How well do first-principles methods describe beta-ZrNI?

Lattice constant c
- calculated, PBE+D3(BJ): 31.21 Å
- calculated, r2SCAN+D3(BJ): 31.51 Å
- experiment: 31.381 Å (single crystal, single-crystal X-ray diffraction)

Lattice constant a
- calculated, r2SCAN+D3(BJ): 3.723 Å
- calculated, PBE+D3(BJ): 3.707 Å
- experiment: 3.718 Å (single crystal, single-crystal X-ray diffraction)